DFT results

We ran r2SCAN on cubic AlKO₂ and found that its formation enthalpy is -2.72 eV per atom. As measured, AlKO2 (Pbca) has a formation enthalpy of -1141 kJ/mol (298 K).
When Cu₂Tl₃Te₆ (I4/mmm, no. 139) is calculated with r²SCAN+rVV10, the formation enthalpy is -0.15 eV per atom.
When NaKBr₂ (R3̄m, no. 166) is calculated with r²SCAN+rVV10, the formation enthalpy is -1.88 eV per atom.
When PNCl₂ (P3₁21, no. 152) is calculated with r²SCAN+D4, the formation enthalpy is -0.74 eV per atom. Measurements on PNCl2 (phase not stated) find a formation enthalpy of -0.7025 eV/atom (relative to white phosphorus).
We ran r²SCAN+rVV10 on defect chalcopyrite Al₂HgTe₄ and found that its formation enthalpy is -0.46 eV per atom.
We ran r2SCAN on MgAgSb (I-4c2) and found that its formation enthalpy is -0.26 eV per atom.
We ran r²SCAN+rVV10 on HgI₄ (C2/c, no. 15) (non-spin-polarized) and found that its formation enthalpy is -0.13 eV per atom.
We ran r²SCAN+rVV10 on CsYI3 (P63/mmc) and found that its formation enthalpy is -1.60 eV per atom.
We ran r²SCAN+rVV10 on PtCs₄H₄ (I4/mmm, no. 139) and found that its formation enthalpy is -0.34 eV per atom.
When Li2NbN2 (P63/mmc) is calculated with r2SCAN, the formation enthalpy is -0.98 eV per atom.
When CuYS₂ (C2/m, no. 12) is calculated with r2SCAN, the formation enthalpy is -1.52 eV per atom.
We ran r²SCAN+rVV10 on AgNaTe (P6₃mc, no. 186) and found that its formation enthalpy is -0.62 eV per atom.
We ran r²SCAN+rVV10 on bertrandite Be₄Si₂O₉H₂ and found that its formation enthalpy is -2.71 eV per atom.
We ran r2SCAN on ThO (Fm-3m) and found that its formation enthalpy is -2.81 eV per atom.
We ran r2SCAN on Li2MgO2 (Pbcn) and found that its formation enthalpy is -2.22 eV per atom.
When SbOF₃ (P4₂/mnm, no. 136) is calculated with r²SCAN+D4, the formation enthalpy is -2.11 eV per atom.
When CoZr₃Hf₃Te₂ (P6̄2m, no. 189) is calculated with r²SCAN+rVV10, the formation enthalpy is -0.52 eV per atom.
We ran r2SCAN on ThScN₂ (R3̄m, no. 166) and found that its formation enthalpy is -1.80 eV per atom.
We ran r²SCAN+rVV10 on Pb₄Tl₄Ba (I4/mmm, no. 139) and found that its formation enthalpy is -0.17 eV per atom.
We ran r2SCAN on InCuPd₅Fe (P4/mmm, no. 123) and found that its formation enthalpy is -0.34 eV per atom.
When Al₃AuRu₂ (P4/mmm, no. 123) is calculated with r2SCAN, the formation enthalpy is -0.69 eV per atom.
We ran r2SCAN on AgPdH (P4/mmm, no. 123) and found that its formation enthalpy is -0.08 eV per atom.
When HgIF (Pmmn, no. 59) is calculated with r²SCAN+D4, the formation enthalpy is -0.98 eV per atom.
We ran PBE on GaZnYbH (P4/nmm, no. 129) and found that its formation enthalpy is -0.40 eV per atom.
When GaNaI₃Br (P2₁/c, no. 14) is calculated with r²SCAN+rVV10, the formation enthalpy is -0.97 eV per atom.
We ran HSE06+D3 on wurtzite InAs (P63mc) and found that its formation enthalpy is -0.28 eV per atom. As measured, InAs (F-43m) has a formation enthalpy of -58.6 kJ/mol (298 K).
We ran r2SCAN on TlIO₃ (R3m, no. 160) and found that its formation enthalpy is -0.56 eV per atom. In experiments on TlIO3 (R3m), the formation enthalpy is -267.4 kJ/mol (298.15 K, evaluated thermochemical data).
We ran r2SCAN on K2CdSnS4 (C2) and found that its formation enthalpy is -1.02 eV per atom.
When Sn₄Se₃Cl₂ (P3̄m1, no. 164) is calculated with r²SCAN+rVV10, the formation enthalpy is -0.65 eV per atom.
We ran r2SCAN on Hf2NiSi (Amm2) and found that its formation enthalpy is -0.70 eV per atom.
We ran r²SCAN+D3 on H₃F₆N (P2₁, no. 4) and found that its formation enthalpy is -1.21 eV per atom.
When Cd₂SrCl₆ (P3̄1m, no. 162) is calculated with r²SCAN+rVV10, the formation enthalpy is -1.90 eV per atom.